Simulation summary

formula	symmetry	case	experiment	functional	result
ordered W0.5Mo0.5Se2	P-6m2	-	-	PET-OMat-S+D3(BJ) (machine-learned potential)	lowest optical-branch frequency at the BZ center (negative for an imaginary mode) 23.82 cm⁻¹
ordered In0.5Ga0.5Bi	R-3m	-	-	PET-MAD-S 1.6 (machine-learned potential)	lowest optical-branch frequency at the BZ center (negative for an imaginary mode) 38.29 cm⁻¹
Sn2Ge3Pb3	P3m1	-	-	MACE-MPA-0 (machine-learned potential)	lowest optical-branch frequency at the BZ center (negative for an imaginary mode) 15.02 cm⁻¹
4H-SiC	P63mc	-0.8% biaxial strain in the (0001) plane	unstrained SiC (4-layer polytype, P63mc): electronic permittivity 6.56 (in the basal plane, long-wavelength limit of Cauchy fit to measured indices)	PBEsol	lowest optical-branch frequency at the BZ center (negative for an imaginary mode) 188.4 cm⁻¹; one-third of the trace of the high-frequency dielectric tensor 7.180
YIn3	Pm-3m	at 10 GPa	-	PBEsol	lowest optical-branch frequency at the BZ center (negative for an imaginary mode) 116.7 cm⁻¹
RuCoAl2	P4/mmm	-	-	PBE	lowest optical-branch frequency at the BZ center (negative for an imaginary mode) 174.4 cm⁻¹
HfTe2	P-3m1	-	-	LDA	lowest optical-branch frequency at the BZ center (negative for an imaginary mode) 106.3 cm⁻¹
Hg4Zn4S7Se	P3m1	-4.5% [0001] uniaxial strain	-	PET-OMat-S (machine-learned potential)	lowest optical-branch frequency at the BZ center (negative for an imaginary mode) 17.52 cm⁻¹
CSi2O6	C2	-	-	PBEsol	lowest optical-branch frequency at the BZ center (negative for an imaginary mode) 131.3 cm⁻¹; one-third of the trace of the high-frequency dielectric tensor 2.792
Ir2Cu	I4/mmm	-	-	MACE-MPA-0 (machine-learned potential)	lowest optical-branch frequency at the BZ center (negative for an imaginary mode) 123.7 cm⁻¹
zinc-blende InSb	-	-1% [111] uniaxial strain	-	PET-MAD-S 1.6 (machine-learned potential)	lowest optical-branch frequency at the BZ center (negative for an imaginary mode) 176.0 cm⁻¹
InSbSeTe2	-	sheet	-	PBE	lowest optical-branch frequency at the BZ center (negative for an imaginary mode) 32.11 cm⁻¹
WSeO6	P4/mmm	-	-	PET-OMat-S (machine-learned potential)	lowest optical-branch frequency at the BZ center (negative for an imaginary mode) -282.5 cm⁻¹
ordered Ge0.25Si0.75	P-4m2	-	-	LDA	lowest optical-branch frequency at the BZ center (negative for an imaginary mode) 121.0 cm⁻¹
Cd6SeS2Te3	P31m	-	-	PBEsol	lowest optical-branch frequency at the BZ center (negative for an imaginary mode) 28.78 cm⁻¹
SnGe7S8	Cm	-	-	rVV10	lowest optical-branch frequency at the BZ center (negative for an imaginary mode) 39.13 cm⁻¹